When tetragonal WVC₂ (space group P-4m2) is calculated with MACE-MPA-0 (machine-learned potential), the formation energy is 0.15 eV/atom.
When tetragonal ZrTi₂NbN₄ (space group P4mm) is calculated with DFT-PBE, the formation energy is -1.53 eV/atom.
We ran DFT-PBEsol on In3GaSb4 (space group P-43m) and found that its formation energy is -0.08 eV/atom.
When rhombohedral Sr₂PI (space group R-3m) is calculated with PET-OMAD-S (machine-learned potential), the formation energy is -1.51 eV/atom.
We ran DFT-PBE on Cs4ICl3 (space group Im-3m) and found that its formation energy is -2.15 eV/atom.
When NiCuAl (space group I4mm) is calculated with DFT-PBEsol, the formation energy is -0.35 eV/atom.
When trigonal CsRb₂I₃ (space group P-3m1) is calculated with DFT (LDA), the formation energy is -1.85 eV/atom.
We ran DFT (LDA) on hexagonal TaVN₂ (space group P-6m2) and found that its formation energy is -1.58 eV/atom.
When WMoC (space group R3m) is calculated with DFT (r2SCAN) (remark: doubtful: it includes the strain energy of another functional's geometry), the formation energy is -0.06 eV/atom.
We ran PET-OMat-S (machine-learned potential) on tetragonal TaMo₅Pt₂ (space group P-4m2) and found that its formation energy is -0.19 eV/atom.
When rhombohedral Ba₂NH (space group R-3m) is calculated with DFT-PBEsol, the formation energy is -0.59 eV/atom.
We ran PET-OMat-S (machine-learned potential) on tetragonal CoNiSn₂ (space group P4/mmm) and found that its formation energy is 0.08 eV/atom.
We ran DFT (LDA) on cubic LiHgN (space group F-43m) and found that its formation energy is 0.14 eV/atom.
When rhombohedral Ta₂AlB₆ (space group R-3m) is calculated with DFT-PBE, the formation energy is -0.45 eV/atom.
When SiC (space group P3m1) is calculated with DFT-PBEsol, the formation energy is -0.27 eV/atom. Experimentally, SiC (phase not stated) has a formation enthalpy of -67 kJ/mol, or -0.347 eV/atom (298 K).
We ran DFT-PBEsol on InAl2AsSb2 (space group I-4m2) and found that its formation energy is -0.16 eV/atom.
When trigonal HfWMoC₃ (space group P3m1) is calculated with PET-OMAD-S (machine-learned potential), the formation energy is -0.28 eV/atom.
When Y2ScGaN4 (space group R-3m) is calculated with PET-OMat-S (machine-learned potential), the formation energy is -1.33 eV/atom.
When 3R-CaSi2 (space group R-3m) is calculated with SCAN (remark: doubtful: it includes the strain energy of another functional's geometry), the formation energy is -0.40 eV/atom. Experimentally, CaSi2 (6-layer polytype, R-3m) has a formation enthalpy of -113.4 kJ/mol (powder, 298 K, Knudsen effusion mass spectrometry and microbalance).
When TaNb2 (space group I4/mmm) is calculated with DFT-PBE, the formation energy is -0.01 eV/atom.
When TiRu3 (space group I4/mmm) is calculated with revPBE (remark: doubtful: it includes the strain energy of another functional's geometry), the formation energy is -0.14 eV/atom.
When half-Heusler LiAlGe is calculated with DFT (LDA), the formation energy is -0.33 eV/atom.
When half-Heusler ZrCoAs is calculated with DFT (LDA), the formation energy is -1.00 eV/atom.
We ran DFT (LDA) on tetragonal CuIr (space group P4/mmm) and found that its formation energy is 0.31 eV/atom.